DFT results

| formula | space group | system | method | Drude plasma energy ħω_p [eV] | experimental value |
|---|---|---|---|---|---|
| tetragonal InRhSc2 | P4/mmm | - | r²SCAN+rVV10, from the optical spectrum | 4.12 | - |
| NaCl-type zirconium monoarsenide | - | - | r²SCAN, from the optical spectrum | 6.13 | - |
| tetragonal GeSTh | I4/mmm | - | r²SCAN+rVV10, from the optical spectrum | 4.51 | - |
| orthorhombic AsFeTa | Pnma | - | r²SCAN, from the optical spectrum | 1.54 | - |
| Cu5Au | Cmmm | - | r²SCAN, from the optical spectrum | 8.19 | - |
| orthorhombic Ge7La3 | Cmmm | - | r²SCAN, from the optical spectrum | 3.79 | - |
| orthorhombic TcTi3 | Immm | - | r²SCAN, from the optical spectrum | 3.98 | - |
| monoclinic ordered NiGe0.25Si0.75 | P21/m | - | r²SCAN, from the optical spectrum | 5.28 | - |
| Ni3TeSe | R3 | - | r²SCAN+rVV10, from the optical spectrum | 3.49 | - |
| BaPd2Sn | Pnma | - | r²SCAN, from the optical spectrum | 3.15 | - |
| orthorhombic nickel monosilicide | Pnma | wavelength: 633, thickness: 10 | r²SCAN, from the optical spectrum | 5.41 | plasma energy 3.8 eV (Drude fit to optical constants) |
| orthorhombic AlV4W3 | Pmmm | - | r²SCAN, from the optical spectrum | 3.65 | - |
| orthorhombic Hf3NZn | Cmcm | - | r²SCAN+rVV10, from the optical spectrum | 3.91 | - |
| Ca2Ni2Cu | Immm | - | r²SCAN, from the optical spectrum | 3.87 | - |
| tetragonal SiTi3 | P42/n | - | r²SCAN, from the optical spectrum | 0.98 | - |
| hexagonal Ni12P7Y2 | P-6 | - | r²SCAN+rVV10, from the optical spectrum | 1.94 | - |